First-principles data

hexagonal LaPt2Zn3 (No. 191) by HSE06 hybrid DFT (remark: without LO-TO splitting) -> highest zone-center phonon 226 cm⁻¹
rhombohedral Ir2Ag3 (No. 166) by HSE06 hybrid DFT (remark: without LO-TO splitting) -> highest zone-center phonon 181 cm⁻¹
trigonal Hf2SnS3Se3 (No. 156) by r2SCAN+D3(BJ) (remark: without LO-TO splitting) -> highest zone-center phonon 350 cm⁻¹
AlN (aluminum nitride), -0.75% isotropic strain within the (11-20) plane by GGA-PBEsol (remark: without LO-TO splitting) -> highest zone-center phonon 724 cm⁻¹; vs experiment: AlN (F-43m): highest zone-centre phonon 646 cm⁻¹ (film, infrared spectroscopic ellipsometry)
SrO (P63/mmc), started as P63/mmc by DFT-LDA (remark: without LO-TO splitting) -> highest zone-center phonon 337 cm⁻¹; vs experiment: SrO (Fm-3m): highest zone-centre phonon 224 cm⁻¹
tetragonal ZrNi2Si2 (No. 139) by r2SCAN meta-GGA (remark: without LO-TO splitting) -> highest zone-center phonon 493 cm⁻¹
Pb3Sn2SeTe4 (R-3m) by GGA-PBEsol (remark: without LO-TO splitting) -> highest zone-center phonon 136 cm⁻¹
orthorhombic SnGe (No. 44) by GFN1-xTB (tight binding) (remark: without LO-TO splitting) -> highest zone-center phonon 255 cm⁻¹
trigonal K2AlO2F (No. 164) by GGA-PBEsol (remark: without LO-TO splitting) -> highest zone-center phonon 654 cm⁻¹
CaCd2ZnTe4 (R3m) by r2SCAN meta-GGA (remark: without LO-TO splitting) -> highest zone-center phonon 223 cm⁻¹
tetragonal WAgGa (No. 129) by PET-MAD-S 1.6 (machine-learned potential) (remark: without LO-TO splitting) -> highest zone-center phonon 201 cm⁻¹
RuPtAgAl (F-43m) by HSE06 hybrid DFT (remark: without LO-TO splitting) -> highest zone-center phonon 250 cm⁻¹
tetragonal SrYCd4 (No. 119) by GGA-PBEsol (remark: without LO-TO splitting) -> highest zone-center phonon 177 cm⁻¹
tetragonal Zr2CuSn (No. 123) by optPBE-vdW (remark: without LO-TO splitting) -> highest zone-center phonon 230 cm⁻¹
trigonal Ti3TaIn2 (No. 164) by HSE06 hybrid DFT (remark: without LO-TO splitting) -> highest zone-center phonon 271 cm⁻¹
RbBrF2 (P63/mmc) by r2SCAN meta-GGA (remark: without LO-TO splitting) -> highest zone-center phonon 504 cm⁻¹
Pt4S3Se5 (P3m1), +2% biaxial strain in the (0001) plane by rVV10 (remark: without LO-TO splitting) -> highest zone-center phonon 282 cm⁻¹
rhombohedral LuZnPO (No. 166), using the LaZnPO cell parameters by r2SCAN meta-GGA (remark: without LO-TO splitting) -> highest zone-center phonon 466 cm⁻¹
orthorhombic VRh2Ag (No. 40) by PET-OMat-S (machine-learned potential) (remark: without LO-TO splitting) -> highest zone-center phonon 232 cm⁻¹
monoclinic Sr2SnO2SeS (No. 8), -1% isotropic strain within the (100) plane by GGA-PBEsol (remark: without LO-TO splitting) -> highest zone-center phonon 572 cm⁻¹
Mg5SSeTe3 (R3m), -0.8% uniaxial strain along [0001] by GGA-PBEsol (remark: without LO-TO splitting) -> highest zone-center phonon 366 cm⁻¹
HgBe3S3Se (R3m) by r2SCAN meta-GGA (remark: without LO-TO splitting) -> highest zone-center phonon 646 cm⁻¹
InP (indium phosphide), shear strain of +3.6% between the [001] and [110] directions by GFN1-xTB (tight binding) (remark: without LO-TO splitting) -> highest zone-center phonon 336 cm⁻¹; vs experiment: InP (F-43m): highest zone-centre phonon 304 cm⁻¹ (at room temperature, by Raman scattering, on a single crystal)
alpha-GeTe (R3m), +3.6% shear strain between [11-20] and [1-100] by r2SCAN meta-GGA (remark: without LO-TO splitting) -> highest zone-center phonon 160 cm⁻¹; vs experiment: unstrained GeTe (R3m): highest zone-centre phonon 123 cm⁻¹ (Raman)